Compound, Space group, Case, Theory, Remark, Result, experiment
Ge1 N2 O1 Si1, Cm, (001) plane strained biaxially by +3%, LDA, -, E(ε) − E(0) 20.83 meV atom⁻¹; average in-plane stress (σxx + σyy)/2 (tensile > 0) 8.918 GPa, -
O8 Si1 Zr3, C2/m, -, GGA-PBEsol, -, D_calc 5.223 g cm⁻³; mean nearest-neighbor separation 1.917 Å; length of lattice vector a 9.216 Å; b 6.257 Å; c 4.740 Å; β angle of the conventional unit cell 90.28 °, -
ScInGa2O6, R3, "+2.25% biaxial strain in the (0001) plane, other dimensions held", GGA-PBEsol, -, average in-plane stress (σxx + σyy)/2 (tensile > 0) 9.895 GPa, -
Al2 As1 In1 P2, Imm2, lattice fixed to that of GaAl2P2As, GGA-PBEsol, without LO-TO splitting, highest Γ-point phonon frequency 473 cm^-1, -
La2NP, R-3m, -, GGA-PBE, -, length of lattice vector a 3.986 Å; c 19.93 Å; D_calc 5.863 g cm⁻³; mean nearest-neighbor separation 2.786 Å; shortest P–neighbor distance in the first coordination shell 2.956 Å; longest P–X distance (X = first-shell neighbor) 2.956 Å, -
Hg1 O4 Sn2 Zn1, P4/nmm, -, optB86b-vdW, doubtful: it includes the strain energy of another functional's geometry, enthalpy of formation -1.07 eV/atom, -
O6 Pb1 Sr2 Ti1, P4/mmm, -, SevenNet-0 (machine-learned potential), -, softest optical mode frequency at q = 0 (negative if unstable) -250.5 cm^-1, -
Br3 Zr1, P6_3/mcm, (11-20) plane strained biaxially by +1.6%, optB88-vdW, -, V/N 31.5 Å³/atom, -
N5 Nb2 Ti2 Zr1, Cm, lattice fixed to that of Hf2ZrTi2N5, r²SCAN, -, density of states within about 0.2 eV of the Fermi energy 0.412 states/eV per atom, -
La2AgInSb4, P-4m2, at 1.5 GPa, GGA-PBE, -, density of states within about 0.2 eV of the Fermi energy 0.451 states/eV per atom, -
Al1 Ga2 P3, I-4m2, lattice fixed to that of Ga2AlAs3, HSE06@PBE, -, calculated band gap Eg 1.69 eV, -
O8 Ti3 Zr1, C222, -, GLLB-SC, -, calculated minimum direct band gap 4.466 eV, -
Ge3 Si3 Sn2, Pm, -, r²SCAN, -, V/N 24.6 Å³/atom, -
MnSbS3, R-3, -0.8% biaxial strain in the (0001) plane, rVV10, -, out-of-plane strain normal to (0001) 0.705 %, -
O4 Ti1 Zr1, I-4m2, uniaxial [001] strain of +1.5%, rigid-ion Morse (force field), without LO-TO splitting, highest Γ-point phonon frequency 942 cm^-1, "unstrained O4 Ti1 Zr1 (zirconium titanate, Zr/Ti disordered, Pbcn): highest zone-centre phonon 790 cm⁻¹ (powder, Raman spectroscopy)"
In1 Te1, Pnnm, -, GGA-PBEsol, without LO-TO splitting, highest Γ-point phonon frequency 180 cm^-1, -